When PdIr2Y3 (space group No. 123) is calculated with MS-PBEl, the volume is 20.4 Å³ per atom.
When PtIr5 (space group No. 123) is calculated with r2SCAN+rVV10, the volume is 14.3 Å³ per atom.
When RbCl2F (space group No. 123) is calculated with DFT (r2SCAN), the volume is 27.0 Å³ per atom.
We ran MEAM (force field) on Si7C (space group P-4m2) (+1% biaxial strain in the (001) plane) and found that its volume is 17.8 Å³ per atom.
We ran DFT (LDA) on Ge3Sn4 (space group R3m) and found that its volume is 28.1 Å³ per atom.
We ran mBEEF on HgCdCs2Sb2 (space group No. 187) and found that its volume is 41.5 Å³ per atom.
We ran DFT (LDA) on W3Mo3Ru2 (space group P-4m2) and found that its volume is 14.8 Å³ per atom.
We ran DFT (r2SCAN) on MoCr3V6 (space group No. 38) and found that its volume is 12.8 Å³ per atom.
When AuPtIrTi (space group No. 47) is calculated with DFT (r2SCAN), the volume is 15.3 Å³ per atom.
We ran DFT-PBEsol on SnPdSb2 (space group No. 65) and found that its volume is 24.1 Å³ per atom.
We ran MS-B86bl on Ir3Mg (space group No. 44) (biaxial ε∥ = -0.75%, (001) plane) and found that its volume is 14.1 Å³ per atom.
In experiments on PtTi3 (Pm-3n), the volume is 15.91 Å³/atom (diffraction). When PtTi3 (space group No. 223) is calculated with MEAM (force field), the volume is 16.5 Å³ per atom.
When Ni4W (I4/m) is measured, the volume is 11.67 Å³/atom (diffraction). When D1a Ni4W is calculated with r2SCAN+rVV10, the volume is 11.3 Å³ per atom.
In the lab, NiMgGe (Pnma) shows a volume of 15.25 Å³/atom (293 K, diffraction). We ran DFT-PBEsol on NiMgGe (space group P4/nmm) and found that its volume is 15.5 Å³ per atom.
We ran DFT (r2SCAN) on Al2CuRh2 (space group No. 156) and found that its volume is 14.8 Å³ per atom.
We ran PET-MAD-S 1.6 (machine-learned potential) on MgRbSb (space group No. 129) (at 1 GPa) and found that its volume is 32.5 Å³ per atom.
We ran HISS on Sc2Hg2Au2TeS5 (space group No. 1) and found that its volume is 26.1 Å³ per atom.
When CdAg2SiSTe3 (space group No. 8) is calculated with DFT (r2SCAN), the volume is 28.9 Å³ per atom.
We ran r2SCAN+SOC on GaCu2Rh (space group No. 123) and found that its volume is 12.7 Å³ per atom.
We ran AM05 on ZnIr2V (space group No. 123) (biaxial ε∥ = -1%, (001) plane) and found that its volume is 13.4 Å³ per atom.
We ran DFT (r2SCAN) on Sr3SSe2 (space group P-3m1) and found that its volume is 29.8 Å³ per atom.
We ran PBEsol+D3 on ZnMg3CdS2Te3 (space group No. 8) (biaxial ε∥ = -0.8%, (001) plane) and found that its volume is 27.4 Å³ per atom.
We ran DFT (LDA) on Zn3Se2Te (space group Pmm2) and found that its volume is 23.6 Å³ per atom.
We ran DFT (r2SCAN) on Cd3Hg2S4Se (space group No. 160) (biaxial ε∥ = +2%, (0001) plane) and found that its volume is 26.9 Å³ per atom.
We ran hybrid DFT (HSE06) on ZnRuCa2O6 (space group No. 87) and found that its volume is 11.4 Å³ per atom.
We ran DFT-PBEsol on Cs2MgZnSTe2 (space group Cm) and found that its volume is 34.0 Å³ per atom.
When Ga2AgZr (space group No. 123) (biaxial ε∥ = +3%, (001) plane) is calculated with hybrid DFT (HSE06), the volume is 18.1 Å³ per atom.
When Zn4MgSe2Te3 (space group No. 119) is calculated with HISS, the volume is 26.8 Å³ per atom.
When Rh3Ca2Sb (space group No. 166) is calculated with PET-OMAD-S (machine-learned potential), the volume is 18.6 Å³ per atom.
When CuKCl2 (space group No. 122) (biaxial ε∥ = -0.75%, (001) plane) is calculated with MS1, the volume is 24.8 Å³ per atom.
When KLiWO4 (space group I-4) is calculated with DFT (r2SCAN), the volume is 17.0 Å³ per atom.
When ZrO2 (P21/c) at ambient pressure is measured, the volume is 11.88 Å³/atom (diffraction). When anatase-type ZrO2 (space group I41/amd) (at 8 GPa) is calculated with DFT (r2SCAN), the volume is 13.8 Å³ per atom.